scattering in proportion to the density of states in r2SCAN with spin-orbit coupling gives BiCsInSb in No. 12 (temperature: 300) a S (undoped, T = 300 K, τ⁻¹ ∝ DOS) of -47 μV/K.

In experiments on As3Na5Si (P21/c), the volume is 23.03 Å³/atom (diffraction). GGA-PBE gives As$_{3}$Na$_{5}$Si in No. 12 (no spin) an atomic volume of 25 Å³ per atom.

r²SCAN gives LaNiSb$_{2}$ in No. 129 a magnetic moment per atom of 0.0 μB/atom.

r2SCAN+rVV10 gives CuFe$_{2}$O$_{4}$Tl in No. 42 a magnetic moment per atom of 0.0 μB/atom.

r²SCAN gives RhH2 in Fm-3m a D$_{calc}$ of 8.60 g/cm³, a cohesive energy (E$_{coh}$) of 3.37 eV/atom and a DOS at E$_{F}$ of 0.245 per eV per atom.

Experiment gives Mo3Se4 (R-3) a band gap of 0 eV (Chevrel phase, a metal, no gap). GGA-PBEsol predicts that Mo3Se4 in R-3 has a calculated bandgap of 0.0 eV.

PBE+D3 gives H$_{4}$NP in No. 2 an atomic volume of 10 Å³ per atom.

r²SCAN gives Cs2RuH5 in C2/m an atomic volume of 19 Å³ per atom.

r2SCAN+rVV10 gives Bi$_{2}$Y in No. 12 an atomic volume of 29 Å³ per atom.

In experiments on SnSe (Pnma), the electronic permittivity is 16 (single crystal, along c, 295 K, far-infrared reflectance). r²SCAN gives alpha-tin selenide in No. 62 an optical dielectric constant calculated with r2SCAN of 15.09.

r2SCAN+U predicts that Bi$_{4}$CoCuO$_{8}$ in No. 103 has an atomic volume of 15 Å³ per atom.

HSE predicts that MgBe4CdAs4 in R3m has a calculated minimum vertical gap between the valence and conduction bands of 1.67 eV and a D$_{calc}$ of 4.77 g/cm³.

GGA-PBE predicts that HfIrLiSn in No. 216 has a magnetic moment per atom of 0.0 μB/atom.

GGA-PBE gives B$_{2}$N$_{2}$Ti$_{3}$ in No. 166 a shear modulus μ of 212.5 GPa and a Young's modulus of 503 GPa.

r²SCAN predicts that KMoO$_{6}$Re in No. 123 (no spin) has an atomic volume of 13 Å³ per atom.

GGA-PBE predicts that BaPdSe in No. 194 has a magnetic moment per atom of 0.0 μB/atom.

r²SCAN gives Fe$_{6}$Mn$_{2}$S$_{11}$ in No. 5 a maximum on-site magnetic moment of 4.02 Bohr magnetons and a saturation magnetization of 0.00 T.

In the lab, NaOH (P21/m) shows a volume of 10.98 Å³/atom (diffraction). GGA-PBE gives NaOH in P212121 an atomic volume of 12 Å³ per atom.

HSE predicts that lutetium oxyhydride in No. 129 has a calculated minimum vertical gap between the valence and conduction bands of 3.25 eV.

r2SCAN+U gives Co$_{3}$Li$_{2}$O$_{8}$Sb in No. 166 a calculated bandgap of 2.6 eV.

r²SCAN predicts that titanium orthosilicate in No. 216 has a compression modulus of 121 GPa.

r²SCAN gives AsBiO$_{5}$Pb in No. 12 a formation enthalpy of -1.4 eV/atom.

When Ba2YTaO6 (Fm-3m) is measured, the band gap is 4.6 eV (powder, diffuse reflectance). HSE predicts that Ba2YTaO6 in I4/m has a calculated bandgap of 5.1 eV.

PBE+D3 predicts that H$_{3}$IO$_{2}$ in No. 1 has a D$_{calc}$ of 3.15 g/cm³.

the Hubbard-I limit (on PBEsol, with multiplets scaled to measurement) gives europium borate in No. 19 a mean lanthanide oxidation state in the Hubbard-I limit of 3 and an energy to transfer an electron from the filled bands into the 4f shell of 3.0 eV.

r2SCAN+rVV10 predicts that Pb5O4S in P21/m has a calculated minimum vertical gap between the valence and conduction bands of 1.65 eV.

r2SCAN+D4 predicts that F$_{4}$O$_{3}$PSb in No. 156 has a magnetic moment per atom of 0.0 μB/atom.

r2SCAN+rVV10 predicts that mercury telluride in No. 13 has a magnetic moment per atom of 0.0 μB/atom.

the learned potential PET-MAD, at its own relaxed structure and not DFT's gives K$_{3}$O$_{3}$Tl in No. 160 a volume V after geometry optimisation with a machine-learned force field of 23.32 Å³ per atom, an E$_{f}$ (MLIP energies, MLIP-relaxed geometries) of -1.158 eV/atom and a ML-potential decomposition energy (negative if stable, all structures relaxed with the same potential) of 97 meV atom⁻¹.

r2SCAN+U gives Dy2NiO4 in Pbam an atomic volume of 12 Å³ per atom.

DD-RSH-CAM with spin-orbit coupling gives indium(I) chloride in No. 63 a calculated bandgap difference (lowest direct − fundamental, DD-RSH-CAM) of 0.13 eV.

Experimentally, BaZrF6 (Cmme) has a volume of 15.02 Å³/atom (293 K, diffraction). r2SCAN+rVV10 predicts that beta-barium hexafluorozirconate has an atomic volume of 15 Å³ per atom.